We ran r2SCAN+D4 on CaV2O6 (space group C2/m) and found that its a-axis lattice constant is 10.168 Å, its b is 3.638 Å, its lattice parameter c is 7.181 Å and its unit cell parameter beta is 103.11 deg. Measurements on it find a = 10.049, b = 3.671, c = 7.033 Å (powder XRD, on the paper's own axes).